DFT results

Co3ZnF8 (P2/m), +3% uniaxial deformation along [010]; PBE; lattice constant a 4.681 Å; lattice constant b 3.318 Å; lattice constant c 9.361 Å; density 4.501 g/cm³; mean distance to the nearest neighbour 2.015 Å; shortest distance from F to its first shell of neighbours 2.008 Å
Ga4Te3Se (P3m1), +0.75% biaxial strain in the (0001) plane; PBE+D3(BJ); volume 28.9 Å³/atom
Ta4VCN4 (Cm), +1.5% uniaxial deformation along [001]; PBE; density of states within about 0.2 eV of the Fermi level 0.399 states/eV per atom; energy relative to the unstrained cell 3.194 meV/atom; uniaxial stress, positive in tension 6.844 GPa
Ga3Al3NP5 (Cm), +3% uniaxial deformation along [010]; MACE-MPA-0+D3(BJ) (machine-learned potential); energy relative to the unstrained cell 5.503 meV/atom; uniaxial stress, positive in tension 3.127 GPa
Ta2TiIrO8 (Imm2); PET-OMat-S (machine-learned potential); bulk modulus 223 GPa
PdZn (R-3m); LDA; density of states within about 0.2 eV of the Fermi level 0.374 states/eV per atom
MnFePt6 (Fm-3m); PET-OMat-S (machine-learned potential); energy of formation -0.29 eV/atom
YScGaN3 (P3m1); PBEsol; hole mass (harmonic mean over directions) 0.610 m_e
Sn2SeTe (R-3m), in the unit cell of Pb2SeTe; PBEsol; theoretical band gap 0.00 eV
ScIn2AlO6 (R3), (0001) biaxial strain, ε_∥ = +2.4%, ε_⊥ = 0; PBEsol; mean distance to the nearest neighbour 2.026 Å; shortest distance from In to its first shell of neighbours 2.135 Å; longest distance from In to its first shell of neighbours 2.318 Å
In2GaPAs2 (Cm); MACE-MPA-0 (machine-learned potential); volume 26.6 Å³/atom
Ag4CuAl5 (P-6m2), at 4.5 GPa; AM05; density of states within about 0.2 eV of the Fermi level 0.241 states/eV per atom
BaSrTi2O6 (Cm), +3% biaxial strain in the (001) plane; HSE06; theoretical smallest direct gap 4.326 eV; vs experiment: BaSrTi2O6 (alloy, Pm-3m): smallest direct gap 3.96 eV (film, optical transmittance)
GaSb; rSCAN; shear modulus (Hill average) 36.84 GPa; Young's modulus (Hill average) 88.55 GPa; elastic constant C11 79.32 GPa; elastic constant C12 34.57 GPa; elastic constant C44 51.47 GPa; vs experiment: shear modulus 34.2 GPa (isotropic average of measured elastic constants), Young's modulus 88 GPa (zincblende, isotropic polycrystal average), C11 89.7 GPa (single crystal, 298 K, adiabatic), C12 40.3 GPa (cubic), C44 43.3 GPa (zincblende, single crystal)
Hg2Ga2SSe3, 2D sheet; PBE; mean distance to the nearest neighbour 2.551 Å; height between the outermost atoms 4.920 Å; lattice constant a 4.013 Å; lattice constant b 6.990 Å; mean distance from the Hg site to its 4 nearest neighbours 2.577 Å
CdZnS2 (P3m1); PBEsol+D3; theoretical band gap 1.39 eV
Li3VO4 (Pmn2_1); PBE+U; net moment 0.00 μB/atom
KMgSb (P4/nmm), -4.5% biaxial strain in the (110) plane; LDA; hole mass (harmonic mean over directions) 0.513 m_e; mean in-plane stress, positive in tension -3.422 GPa
Ta4CoAl7 (Imm2); PBE; volume 15.8 Å³/atom
CsKH6SnO6 (R3), +2% biaxial strain parallel to (0001); r2SCAN; lattice constant a 7.076 Å; lattice constant c 12.20 Å; density 3.700 g/cm³; mean distance to the nearest neighbour 1.300 Å; shortest distance from O to its first shell of neighbours 0.978 Å; longest distance from O to its first shell of neighbours 0.981 Å
HT-LiCoO2, +3% uniaxial deformation along [0001]; LDA; volume 7.7 Å³/atom; vs experiment: unstrained LiCoO2 (R-3m): volume 8.04 Å³/atom (298 K, diffraction)
rutile HfO2 (P4_2/mnm); r2SCAN; energy relative to the Pca21 structure 20.50 meV/atom
Mg3SbBi (P3m1), -0.8% biaxial strain parallel to (0001); r2SCAN; energy relative to the unstrained cell 1.128 meV/atom; mean in-plane stress, positive in tension -0.854 GPa
Ga4P2AsSb (I-4); PET-MAD-S 1.6+D3(BJ) (machine-learned potential); elastic constant C44 55.48 GPa; Poisson's ratio (Hill average) 0.242; Vickers hardness (empirical estimate) 6.416 GPa; longitudinal speed of sound in a polycrystal 5.011 km/s; transverse speed of sound in a polycrystal 2.922 km/s; elastic Debye temperature 342.2 K
Pb3Sn3WO12 (R3); PBEsol; volume 14.0 Å³/atom
PtNi3SiGe3 (Pm), -1.6% uniaxial deformation along [001]; PBE; lattice constant a 5.447 Å; lattice constant b 3.542 Å; lattice constant c 5.840 Å; density 9.097 g/cm³; mean distance to the nearest neighbour 2.377 Å; shortest distance from Pt to its first shell of neighbours 2.457 Å
In2GaAlS6 (R3), at 1 GPa; TASK; theoretical band gap 2.08 eV
InGaNAs (P3m1); PET-MAD-S 1.6 (machine-learned potential); shear modulus (Hill average) 20.99 GPa; Young's modulus (Hill average) 57.79 GPa; elastic constant C11 83.88 GPa; elastic constant C12 61.18 GPa; elastic constant C13 71.33 GPa; elastic constant C33 180.3 GPa
NaPO3 (R-3c), +3% biaxial strain parallel to (0001); r2SCAN; mean in-plane stress, positive in tension 2.471 GPa
V3Re (P4/mmm); r2SCAN; density of states within about 0.2 eV of the Fermi level 1.071 states/eV per atom; mean Fermi velocity 3.917 10⁵ m/s
AlP (F-43m), on the lattice of AlAs; r2SCAN; Poisson's ratio (Hill average) 0.163; longitudinal speed of sound in a polycrystal 7.570 km/s; transverse speed of sound in a polycrystal 4.805 km/s; elastic Debye temperature 554.2 K; vs experiment: unstrained AlP (F-43m): Debye temperature 687 K (300 K)
Al2Cu (I4/mmm); EAM (force field); lowest optical phonon at the zone centre (negative if imaginary) 226.8 cm⁻¹